epsilon-iron monosilicide(001), 11.1 Å thin film by r2SCAN (remark: doubtful) => mean distance to the closest neighbouring atom 2.270 Å, geometric slab thickness excluding atomic radii 9.584 Å, minimum interatomic distance 2.251 Å
CuAuSn (I4/mmm) by LDA => electronic DOS in a window of about ±0.2 eV centered on the Fermi energy 0.311 states/eV per atom
Fe2CoNi(110) (Pmmm), 8.2 Å thin film by PBE => mean distance to the closest neighbouring atom 2.458 Å, geometric slab thickness excluding atomic radii 6.159 Å, minimum interatomic distance 2.442 Å
2H-tungsten(IV) sulfide, freestanding sheet, 1L by revTPSS => electron affinity 3.85 eV [experimental value: WS2 (R3m): electron affinity = 3.62 eV (film, 1 layer, inverse photoemission with UPS)]
SnSi5Ge6 (Pm) by PET-MAD-S 1.6 (machine-learned potential) => bulk modulus 73 GPa
AsP (Cmc21) by PET-OMAD-S (machine-learned potential) (remark: doubtful: it includes the strain energy of another functional's geometry) => alloy formation energy referenced to the Cmce phases of phosphorus and arsenic 43.31 meV/atom
Hf3TiSi2C6 (P31m) by PET-OMAD-S (machine-learned potential) => formation energy from the elements -0.15 eV/atom
Ga4Al2As3P3 (P1) by MACE-MPA-0 (machine-learned potential) => longitudinal wave velocity of the polycrystalline aggregate 5.722 km s⁻¹, transverse elastic wave velocity in the polycrystal 3.094 km s⁻¹, θ_D^el 365.5 K
hcp nickel(0001), 4.0 Å thin film by LDA => E_vac − E_F 5.47 eV [experimental value: Ni (Fm-3m): work function = 5.15 eV (clean metal electrode)]
silicon(IV) oxide (SiO2) (I41/amd) by rigid-ion Morse (force field) (remark: doubtful: it relaxed to a cell whose proportions differ from the given one's by over 8%) => cell volume per atom 9.0 Å3/atom [experimental value: SiO2 (P3221): volume = 12.58 Å³/atom (298 K, diffraction)]
ordered Mg0.5Zn0.5O(11-20) (P3m1), 9.9 Å thin film by PBE0@PBE => computed min. direct gap 4.508 eV [experimental value: Mg0.5Zn0.5O (alloy, P63mc): band gap = 4.5 eV (film)]
Mn2CoZnF8 (P2/m) by HSEsol => total magnetic moment per atom 1.08 Bohr magnetons per atom
HfTi2NiSi4 (Pm), Mn_Ti (8-fold site), with 25% manganese by r2SCAN => electronic DOS in a window of about ±0.4 eV centered on the Fermi energy 0.514 states/eV per atom, spin polarisation near the Fermi level 0.21 %, net magnetic moment of the simulation cell (spin only) 2.45 Bohr magnetons, maximum spin magnetic moment on a single atom 3.044 Bohr magnetons
ordered Hg0.25Zn0.75S (P-4m2), neutral Vac_Hg, biaxially strained by +1.2% in the (001) plane (ordered-cell indices), supercell of 32 atoms, chemical potentials of the pure elements by r²SCAN+D4 => defect formation energy 2.84 eV
calcium difluoride (CaF2) (Fm-3m), (111) face, 6.4 Å thin film by PBE => mean distance to the closest neighbouring atom 2.369 Å, geometric slab thickness excluding atomic radii 4.791 Å, minimum interatomic distance 2.356 Å
Sb2SeTe2 (R3m), freestanding sheet, 2-layer slab by r²SCAN+rVV10 (remark: doubtful) => ionization energy 5.53 eV